Calculated properties

Formula & Space group & System & measured & Functional & Result \\
\hline
NaZn4N3 & R-3m & carriers: holes, per-atom: 0.1 & - & DFT (PBEsol) & superconducting transition temperature at a doping of 0.1 holes per atom 0.0 K; anisotropic T$_c$ at a doping of 0.1 holes per atom 0.0 K; electron-phonon coupling constant λ at a doping of 0.1 holes per atom 0.29; electron-phonon-coupling-weighted log-average phonon energy at a hole concentration of 0.1 per atom 17.6 meV \\
B2 ZrRu & Pm-3m & - & - & r2SCAN meta-GGA & solar absorptivity of a planar surface 45 %; quasi-static Q$_{LSPR}$ (−ε$_1$/ε$_2$) at 633 nm 0.00; R at 633 nm 54 %; visible light transmittance of a film 10 nm thick 22 %; reflectance contrast between polarisations at 633 nm 0 points; imaginary part of the interband dielectric function averaged over 800–2500 nm 29.4 \\
BiSbCl2 & C2/m & - & - & optB86b-vdW & V/N 31 Å³/atom \\
LiBiF4 & I41/a & temperature: 300 & - & Boltzmann equation in r2SCAN & isotropic average of the lattice thermal conductivity at room temperature at the r2SCAN level 2.1 W m⁻¹ K⁻¹; smallest principal value of the lattice thermal conductivity tensor at room temperature from the Boltzmann transport equation with r²SCAN 1.98 W m⁻¹ K⁻¹; ratio of maximum to minimum directional lattice thermal conductivity at room temperature from the Boltzmann transport equation with the r2SCAN functional 1.17; mean ratio of phonon line width to phonon frequency at room temperature (DFT-BTE, r2SCAN) 6.5 %; relative coherence contribution to the lattice thermal conductivity at room temperature (BTE, r2SCAN) 27 % \\
MgAlSiN$_3$ & P2$_1$, #4 & - & - & DFT (PBEsol) & maximum longitudinal piezoelectric stress coefficient 1.86 C/m²; d$_{33}$,max 8.5 pC/N; g$_{33}$,max 73.9 mV m/N; largest shear piezoelectric strain constant 10.0 pC/N; hydrostatic piezoelectric coefficient d$_h$ 1.7 pC/N; max. k_t² 10.7 % \\
3R-WS$_2$ & R3m, #160 & - & WS2 (P63/mmc): formation enthalpy = -259.4 kJ/mol (thermochemical tables) & r2SCAN+D4 & ΔH$_f$ -0.9 eV/atom \\
BaSnS$_2$ & P2$_1$/c, #14 & - & - & r2SCAN meta-GGA & ε$_∞$ 6.28; lowest optical phonon frequency at Γ 25 cm⁻¹; maximum zone-center phonon frequency with LO-TO splitting 302 cm⁻¹ \\
Cs$_2$Hg$_2$BiSb & Imm2, #44 & - & - & r2SCAN+rVV10 & calculated density 6.79 g cm⁻³; energy above the convex hull of competing phases 5 meV per atom; cohesion energy 1.84 eV/atom; D(E$_F$) 0.05 per eV per atom \\
wurtzite GaAs & P63mc & - & - & HSE06+D3 & total magnetic moment per atom 0.0 μB per atom \\
In$_2$Sn$_{17}$ & P1, #1 & - & - & r2SCAN+rVV10 with independent particles and HSE06's gap & independent-particle electronic dielectric constant 19.19; polarization anisotropy of the absorption onset 0.07 eV; maximum theoretical power conversion efficiency (PCE) of a solar absorber layer 30 nm thick 20.1 %; α(589 nm) 56.44 per μm \\
lithium niobite (LiNbO$_2$) & - & - & - & r2SCAN meta-GGA & ε$_∞$ 8.26; lowest optical phonon frequency 71 cm⁻¹; maximum zone-center phonon frequency with LO-TO splitting 733 cm⁻¹; in-phase vibration frequency of Li and its periodic replicas 351 cm⁻¹ \\
Na$_2$GeSeCl$_2$ & P2$_1$/m, #11 & - & - & r2SCAN+rVV10 & total magnetic moment per atom 0.0 μB per atom \\